Simulation summary

| Compound | Space group | Case | experiment | Method | Remark | Result |
|---|---|---|---|---|---|---|
| MoO3 | Cmcm | -1% uniaxial strain along [010] | MoO3 (orthorhombic alpha-MoO3, Pnma): smallest direct gap = 3.2 eV (nanostructure, diffuse reflectance spectroscopy) | rev-vdW-DF2 | doubtful: the gap is so narrow that the bands may be crossed or inverted | calculated lowest direct bandgap 0.897 eV |
| Ag3VTe4 (silver vanadium telluride) | P-43m | - | - | B1WC | - | calculated lowest direct bandgap 1.585 eV |
| C10H12Sb2O4 | P-1 | - | - | HSE06+D3 | - | calculated lowest direct bandgap 4.479 eV |
| 1T-SnSe2 | - | +1.5% (10-10) biaxial strain, out-of-plane dimension fixed | unstrained SnSe2 (P-3m1): smallest direct gap = 1.62 eV (optical measurement) | HSE06+D3 | - | calculated lowest direct bandgap 1.911 eV; direction-averaged hole mass m_h (harmonic mean) 0.435 m_0; energy difference ΔE with respect to the unstrained lattice 3.156 meV atom⁻¹; average in-plane normal stress (+ tensile, − compressive) 0.913 GPa |